Calculated properties

GGA-PBEsol predicts that H-type La2Si2O7 (uniaxial [010] strain of -0.75%) has a cell volume per atom of 12.9 Å³/atom. When unstrained La2Si2O7 (P-1) is measured, the volume is 13.17 Å³/atom (diffraction).

MACE-MPA-0 (machine-learned potential) predicts that ordered Ba0.5Ca0.5TiO3 (#8) has a cell volume per atom of 12.7 Å³/atom.

GGA-PBEsol predicts that RuCuAl (Imma) (+1% uniaxial strain along [001]) has a cell volume per atom of 12.9 Å³/atom.

PET-OMAD-S (machine-learned potential) gives B5PAs2Sb2 (Imm2) a cell volume per atom of 14.7 Å³/atom.

r²SCAN predicts that NaHTe (#11) has a cell volume per atom of 24.1 Å³/atom.

r²SCAN predicts that In2Se (#42) has a cell volume per atom of 28.7 Å³/atom.

HSE gives PbRu2S6 (#162) a cell volume per atom of 18.3 Å³/atom.

r2SCAN+D3(BJ) gives As10Te3 (R-3m) (at 1.5 GPa) a cell volume per atom of 22.9 Å³/atom.

SCAN+rVV10 gives fluorite-type PtAl2 (#225) a cell volume per atom of 16.7 Å³/atom. Experimentally, it has a volume of 17.20 Å³/atom (diffraction).

EAM (force field) gives Fe4Pt5Ni (P4/mmm) a cell volume per atom of 12.8 Å³/atom.

GGA-PBEsol predicts that Pb2SnZn2Se5 (#107) has a cell volume per atom of 24.5 Å³/atom.

WC predicts that A15 Nb3Al (#223) has a cell volume per atom of 17.2 Å³/atom.

GFN1-xTB (tight binding) gives ordered Ge0.8Si0.2C (#8) a cell volume per atom of 12.5 Å³/atom.

PET-OMat-S (machine-learned potential) predicts that Sc2MnFeIr2Al2 (P-4m2) has a cell volume per atom of 15.0 Å³/atom.

SevenNet-0 (machine-learned potential) gives Ba3Nb2SnO9 (#164) a cell volume per atom of 14.6 Å³/atom.

PET-MAD-S 1.6+D3(BJ) (machine-learned potential) predicts that KSbF6 (#225) (uniaxial [001] strain of +1.5%) has a cell volume per atom of 22.9 Å³/atom.

PET-OMat-S (machine-learned potential) predicts that In3Ba2SrAsSb2 (#38) (remark: doubtful: it relaxed to a cell whose proportions differ from the given one's by over 8%) has a cell volume per atom of 33.5 Å³/atom.

GGA-PBEsol gives MgAg2SnTe3Se (#38) (42% unlike-species pairs, Cm ordering) a cell volume per atom of 31.1 Å³/atom.

GGA-PBEsol gives ordered CdSnS0.5Se0.5Te (#160) a cell volume per atom of 25.9 Å³/atom.

r²SCAN gives Ag2GeSSe2 (Cmc21) (-2.4% biaxial strain in the (001) plane) a cell volume per atom of 23.7 Å³/atom.

PBEsol+D3(BJ)+U gives kesterite Cu2ZnGeTe4 a cell volume per atom of 25.5 Å³/atom.

DFT-LDA predicts that AlBiSiS (P3m1) has a cell volume per atom of 25.4 Å³/atom.

r²SCAN predicts that monoclinic Ba2BiTaO6 has a cell volume per atom of 15.8 Å³/atom.

GGA-PBEsol predicts that UH2O4 (Cmce) (+2% biaxial strain in the (100) plane) has a cell volume per atom of 10.7 Å³/atom. Experimentally, unstrained UH2O4 (Pbca) has a volume of 12.59 Å³/atom (diffraction).